First-principles data

Crystal, Space group, System, Method, Remark, Result, experimental value
"Si: the Si(001) surface with 2 Cl and 2 Ge added, structure 318636", -, -, r2SCAN meta-GGA, -, energy difference ΔE with respect to the starting configuration -1.53 eV, -
TiAs2-type hafnium diantimonide, -, (1 0 0)-oriented surface, r2SCAN meta-GGA, -, work function φ 4.3 eV, -
PbCdF₄, #141, -, r2SCAN meta-GGA, -, magnetic moment 0.0 μB per atom, -
RbIF4, I4/mcm, -, r²SCAN+rVV10, -, magnetic moment 0.0 μB per atom, -
Sr₂MnFeO₆, #123, -, r²SCAN+U, -, magnetic moment 0.7 μB per atom, -
calcium scandium silicate garnet, -, -, r²SCAN+rVV10, -, V/N 11 A^3/atom, volume 11.49 Å³/atom (diffraction)
SrCdI₃, #148, -, HSE06+D3, -, calculated E_g 2.3 eV, -
RuIr, #51, (1 0 1)-oriented surface, r2SCAN meta-GGA, -, γ_surf 3.1 J/m², -
Zr2Be2I, P-6m2, face: (0 0 1), "PBE, with faces that PET-OMat relaxed and DFT didn't", -, "energy of formation for a particle size of 5 nm, from surface slabs optimised solely by an ML potential -0.216 eV/atom", -
KPtGe₂As, #107, "(0 0 1)-oriented surface, alternative termination", r²SCAN+rVV10, -, γ_surf 0.8 J/m², -
NaIO3, Pnma, -, r²SCAN+rVV10, -, calculated density 4.60 g/cm³; E_hull (compound itself excluded from the hull) -95 meV per atom; atomization energy per atom 3.24 eV/atom, density 4.277 g/cm³ (orthorhombic)
beta-TaON, P21/c, (100) surface, r²SCAN+rVV10, -, γ_surf 1.8 J/m², -
cadmium dichloride, #12, -, r²SCAN+D4, -, electron band mass 0.42 m₀, -
"InAs on Al2In2AsSb3 at −1% strain, cation first", -, -, VASP (PBE), positive if it keeps its carrier in the second material, valence band edge offset 0.249 eV; conduction-band discontinuity ΔE_C -0.887 eV, -
InCl, Cmcm, -, r2SCAN meta-GGA, -, ε_elec from r2SCAN 6.39, -
YFe₂B₂, #139, (0 0 1)-oriented surface, RPBE, "on (001), with the saddle 0.11 eV below the gas", RPBE energy barrier for dissociative chemisorption of CO(g) 0.00 eV, -